DFT results

Within MACE-MPA-0 (machine-learned potential), calcite-type AlBO₃ (remark: without LO-TO splitting) is found to have a highest zone-center phonon frequency of 1204 cm-1.
Within PBE+D3(BJ), In2AsSb [P-4m2] (remark: without LO-TO splitting) is found to have a highest zone-center phonon frequency of 198 cm-1.
Within CHGNet 0.3.0 (machine-learned potential), CdHgTe2 [P-4m2] (remark: without LO-TO splitting) is found to have a highest zone-center phonon frequency of 127 cm-1.
2H-WS2 [P63/mmc] was studied in optB88-vdW (remark: without LO-TO splitting), where its highest zone-center phonon frequency equals 425 cm-1. In experiments on it, the highest zone-centre phonon is 438 cm⁻¹ (at 300 K, by infrared reflectance, on a pressed pellet).
MgO [F-43m] was studied in DFT-PBEsol (remark: without LO-TO splitting), where its highest zone-center phonon frequency equals 499 cm-1. In the lab, MgO (rocksalt, Fm-3m) shows a highest zone-centre phonon of 396.5 cm⁻¹ (single crystal, 295 K, infrared reflectance).
MgBe₂N₂ [P3̄m1, No. 164] was studied in r²SCAN+D4 (remark: without LO-TO splitting), where its highest zone-center phonon frequency equals 818 cm-1.
Within SevenNet-0 (machine-learned potential), Cu2GaAlO4 [Pc] (remark: without LO-TO splitting) is found to have a highest zone-center phonon frequency of 730 cm-1.
Ba₂ZrTiO₆ [Fm3̄m, No. 225] was studied in SevenNet-0 (machine-learned potential) (remark: without LO-TO splitting), where its highest zone-center phonon frequency equals 756 cm-1.